With SevenNet-l3i5 (machine-learned potential), we obtain for CdZnSn2O6 [R3] a Hill shear modulus of 37.05 GPa, a Hill-averaged Young's modulus of 101.5 GPa, a C11 of 244.2 GPa, a C12 of 126.4 GPa, a C13 of 77.04 GPa and a C33 of 163.1 GPa.

Calculations on B2NP [P-6m2] with PBE+D3(BJ) yield a Hill shear modulus of 43.45 GPa, a Hill-averaged Young's modulus of 112.2 GPa, a C11 of 443.0 GPa, a C12 of 233.2 GPa, a C13 of -3.08 GPa and a C33 of 29.69 GPa.

Calculations on wurtzite boron phosphide with PET-MAD-S 1.6 (machine-learned potential) yield a Hill shear modulus of 158.3 GPa, a Hill-averaged Young's modulus of 361.5 GPa, a C11 of 400.9 GPa, a C12 of 72.97 GPa, a C13 of 30.88 GPa and a C33 of 444.1 GPa. Experiment gives BP (F-43m) a shear modulus of 136 GPa and a Young's modulus of 362 GPa (polycrystal, nanoindentation).

With PET-OMAD-S (machine-learned potential), we obtain for AgCu2Sn [Pm] a Hill shear modulus of 32.84 GPa, a Hill-averaged Young's modulus of 89.24 GPa, a Poisson's ratio (Hill) of 0.359, an isotropic aggregate VP of 3.946 km/s, a transverse sound velocity vt of the polycrystalline aggregate of 1.852 km/s and a Debye temperature (elastic) of 249.8 K.

Calculations on InAl7 [P4/mmm] with PET-OMAD-S (machine-learned potential) yield a Hill shear modulus of 23.73 GPa, a Hill-averaged Young's modulus of 64.21 GPa, a C11 of 101.9 GPa, a C12 of 52.65 GPa, a C13 of 60.57 GPa and a C33 of 102.8 GPa.

Calculations on germanium monosulfide (GeS) [R3m] with MACE-MPA-0 (machine-learned potential) yield a Hill shear modulus of 20.29 GPa, a Hill-averaged Young's modulus of 53.02 GPa, a C11 of 90.15 GPa, a C12 of 32.67 GPa, a C13 of 37.61 GPa and a C33 of 43.60 GPa.

With GGA-PBEsol, we obtain for Ge2SSe [P4/mmm] a Hill shear modulus of 46.20 GPa, a Hill-averaged Young's modulus of 112.0 GPa, a C11 of 128.5 GPa, a C12 of 66.72 GPa, a C13 of 1.91 GPa and a C33 of 185.9 GPa.

Calculations on α-silver aluminum oxide with PET-OMat-S (machine-learned potential) yield a Hill shear modulus of 66.98 GPa, a Hill-averaged Young's modulus of 175.0 GPa, a C11 of 282.3 GPa, a C12 of 75.28 GPa, a C13 of 56.94 GPa and a C33 of 430.8 GPa.

Calculations on NaCl-type barium sulphide with r²SCAN yield a Hill shear modulus of 25.92 GPa, a Hill-averaged Young's modulus of 65.14 GPa, a C11 of 98.47 GPa, a C12 of 17.62 GPa and a C44 of 19.10 GPa.

Calculations on HfZrPdP [P21/m] with MACE-MPA-0 (machine-learned potential) yield a Hill shear modulus of 51.64 GPa, a Hill-averaged Young's modulus of 139.1 GPa, a Poisson's ratio (Hill) of 0.347, an isotropic aggregate VP of 4.793 km/s, a transverse sound velocity vt of the polycrystalline aggregate of 2.319 km/s and a Debye temperature (elastic) of 298.3 K.

With PET-OMAD-S (machine-learned potential), we obtain for InGaAsP [R3m] a Hill shear modulus of 30.40 GPa, a Hill-averaged Young's modulus of 78.54 GPa, a C11 of 105.5 GPa, a C12 of 41.97 GPa, a C13 of 36.02 GPa and a C33 of 127.7 GPa.

With PET-OMat-S (machine-learned potential), we obtain for Pt2Ga [P-62m] a Hill shear modulus of 34.51 GPa, a Hill-averaged Young's modulus of 97.76 GPa, a C11 of 239.9 GPa, a C12 of 202.4 GPa, a C13 of 160.3 GPa and a C33 of 236.3 GPa.

With MACE-MPA-0+D3(BJ) (machine-learned potential), we obtain for Y5GaN6 [P-6m2] a Hill shear modulus of 49.57 GPa, a Hill-averaged Young's modulus of 130.3 GPa and a Poisson's ratio (Hill) of 0.314.

Calculations on GeSSe [P3m1] with PET-MAD-S 1.6+D3(BJ) (machine-learned potential) yield a Hill shear modulus of 19.74 GPa, a Hill-averaged Young's modulus of 50.73 GPa, a C11 of 129.1 GPa, a C12 of 55.18 GPa, a C13 of 12.76 GPa and a C33 of 32.29 GPa.

With PET-OMat-S (machine-learned potential), we obtain for ZrTaCSi [R3m] a Hill shear modulus of 34.65 GPa, a Hill-averaged Young's modulus of 97.21 GPa, a C11 of 250.5 GPa, a C12 of 118.2 GPa, a C13 of 123.4 GPa and a C33 of 268.0 GPa.

Calculations on ScInN2 [C2/m] with GGA-PBEsol yield a Hill shear modulus of 115.1 GPa and a Hill-averaged Young's modulus of 288.4 GPa.